compound, symmetry, case, functional, theoretical band gap E_g [eV], experimental value
Nb₃Ru₄Mo, P4/mmm, fixed Nb₃W₄Mo cell, MGGAC, 0.0, -
wurtzite BeO, P63mc, -1% biaxial strain in the (10-10) plane, DFT-PBEsol, 7.6, "unstrained BeO (wurtzite, P63mc): band gap = 10.6 eV"